With DFT-PBE, we obtain for W4GaSe8 [F-43m] (remark: doubtful) a density of states within about 0.4 eV of the Fermi level of 0.383 states/eV per atom.

Calculations on titanium lead oxide (TiPb2O6) [C222, No. 21] with DFT-PBEsol yield a lowest optical phonon at the zone centre (negative if imaginary) of -68.12 cm⁻¹.

Calculations on FeCoPtNi intermetallic [Pmmm, No. 47] (+1.6% isotropic strain within the (010) plane) with DFT (LDA) yield a magnetic moment of 1.36 μB per atom. In the lab, unstrained FeCoPtNi (alloy, Fm-3m) shows a saturation moment per atom of 1.452 μB (50 K, isothermal magnetization).

With DFT-PBEsol, we obtain for wurtzite LiBr [P63mc] a lowest optical phonon at the zone centre (negative if imaginary) of 42.61 cm⁻¹.

With PET-OMAD-S (machine-learned potential), we obtain for Ba2ZrS4 [I4/mmm] (+0.5% biaxial strain in the (001) plane) (remark: without LO-TO splitting) a highest zone-center phonon of 355 cm⁻¹.

With PET-OMat-S (machine-learned potential), we obtain for simple cubic Bi [Pm-3m] a volume of 35.3 Å³ per atom. In experiments on Bi (R-3m), the volume is 34.99 Å³/atom (4 K, diffraction).

With DFT-PBEsol, we obtain for VInAs [C2] a lattice constant a of 4.695 Å, a lattice constant b of 10.10 Å, a lattice constant c of 6.672 Å, a density of 7.582 g/cm³, a mean distance to the nearest neighbour of 2.566 Å and a β of the conventional cell of 91.05 °.

With PW91, we obtain for HgZnTe2 [P3m1] (remark: doubtful: the gap is so narrow that the bands may be crossed or inverted) a theoretical smallest direct gap of 0.024 eV.

With DFT-PBE, we obtain for lanthanum bismuth aluminum oxide (LaBiAl2O6) [P-3m1, No. 164] a formation energy of -2.47 eV per atom.

Calculations on Ti3Hf2C2N3 [I4/mmm, No. 139] (+2.4% isotropic strain within the (001) plane) with DFT-PBE yield a lattice constant a of 3.231 Å, a lattice constant c of 21.68 Å, a density of 8.314 g/cm³, a mean distance to the nearest neighbour of 2.109 Å, a shortest distance from C to its first shell of neighbours of 2.141 Å and a longest distance from C to its first shell of neighbours of 2.364 Å.

Calculations on SiP2O7 [P63/m] (+3% biaxial strain in the (0001) plane, other dimensions held) with SevenNet-0 (machine-learned potential) yield an energy relative to the unstrained cell of 9.731 meV/atom and a mean in-plane stress, positive in tension of 4.208 GPa.

With DFT-PBE, we obtain for wurtzite LiCl a lowest optical phonon at the zone centre (negative if imaginary) of 74.15 cm⁻¹ and a mean electronic relative permittivity of 2.458. Measurements on LiCl (NaCl structure, Fm-3m) find an electronic permittivity of 2.75 (290 K).

With WC, we obtain for NiAs-type CrAs [P63/mmc] a density of states within about 0.2 eV of the Fermi level of 0.594 states/eV per atom, a spin polarisation near the Fermi level of 23.50 % and a largest spin moment on one atom of 2.209 μB. When CrAs (MnP type, Pnma) is measured, the ordered moment is 1.67 μB (for Cr, double helix).

With DFT-PBE, we obtain for Ba2SrTi3O9 [Pmm2] a volume of 13.1 Å³ per atom.

With PBE+D3(BJ), we obtain for niobium molybdenum sulfide (Nb3MoS8) [Cm, No. 8] (-2.4% isotropic strain within the (100) plane) a lattice constant a of 11.97 Å, a lattice constant b of 3.186 Å, a lattice constant c of 11.05 Å, a density of 5.035 g/cm³, a mean distance to the nearest neighbour of 2.421 Å and a shortest distance from Nb to its first shell of neighbours of 2.400 Å.

Calculations on Cd5Se2Te3 [R3m, No. 160] with DFT-PBE yield a formation energy of -0.51 eV per atom.

With DFT (LDA), we obtain for CoAl intermetallic [R-3m, No. 166] (+1% biaxial strain in (0001), no Poisson relaxation) a density of states within about 0.2 eV of the Fermi level of 0.917 states/eV per atom, a mean Fermi velocity of 2.554 10⁵ m/s, a spin polarisation near the Fermi level of -39.60 % and a largest spin moment on one atom of 1.272 μB.

With MACE-MPA-0 (machine-learned potential), we obtain for Ag3Zn3Sn2 intermetallic [Pm, No. 6] (+1% isotropic strain within the (010) plane) an energy relative to the unstrained cell of 0.455 meV/atom and a mean in-plane stress, positive in tension of 0.369 GPa.

Calculations on PtNi5 intermetallic [P-3m1, No. 164] with revPBE yield a density of states within about 0.2 eV of the Fermi level of 1.570 states/eV per atom, a spin polarisation near the Fermi level of -77.13 % and a largest spin moment on one atom of 0.716 μB.

With DFT (LDA), we obtain for Ga2PAs [P3m1, No. 156] a volume of 21.1 Å³ per atom.

Calculations on InAl2P2Sb [P3m1, No. 156] (using the InAl2P2As cell parameters) with DFT-HSE06 yield a theoretical band gap of 1.08 eV.

With SevenNet-l3i5 (machine-learned potential), we obtain for indium aluminum antimonide (InAlSb2) [P-4m2, No. 115] a volume of 33.2 Å³ per atom.

Calculations on indium aluminum nitride (InAlN2) [Pmc2_1, No. 26] with PET-OMat-S (machine-learned potential) yield a volume of 13.1 Å³ per atom.

With DFT-PBE, we obtain for europium manganese antimonide (EuMn2Sb2) [P3m1, No. 156] (under an applied pressure of 6 GPa) a volume of 23.4 Å³ per atom. As measured, EuMn2Sb2 (P-3m1) at ambient pressure has a volume of 27.71 Å³/atom (diffraction).

With DFT-r2SCAN, we obtain for cobalt manganese iron oxide (Co2Mn3FeO8) [R-3m, No. 166] a largest spin moment on one atom of 4.100 μB.

Calculations on cerium ruthenium aluminum oxide (Ce2RuAlO6) [I4/m, No. 87] with DFT-PBE yield a magnetic moment of 0.10 μB per atom.

With rev-vdW-DF2, we obtain for PbTiO2Se [Pmm2, No. 25] a volume of 18.0 Å³ per atom.

With RPBE, we obtain for SnGe [F-43m] (+3% biaxial strain in the (001) plane) a density of states within about 0.2 eV of the Fermi level of 0.089 states/eV per atom, an energy relative to the unstrained cell of 11.47 meV/atom and a mean in-plane stress, positive in tension of 1.912 GPa.

With DFT-HSE06, we obtain for cubic SrVO3 (remark: doubtful) a largest spin moment on one atom of 0.868 μB.

With PW91+U, we obtain for Mg3NCl3 [Pm-3m, No. 221] (remark: doubtful) a hole mass (harmonic mean over directions) of 0.644 m_e.

With DFT-PBE, we obtain for hafnium zirconium nitride (Hf3ZrN4) [I4/mmm, No. 139] (-1.2% isotropic strain within the (110) plane) a lattice constant a of 4.549 Å, a lattice constant c of 8.997 Å, a density of 12.18 g/cm³, a mean distance to the nearest neighbour of 2.241 Å, a shortest distance from N to its first shell of neighbours of 2.219 Å and a longest distance from N to its first shell of neighbours of 2.280 Å.

With DFT-PBE, we obtain for Pb2SSe [Imma, No. 74] an electron effective mass of 0.16 electron masses.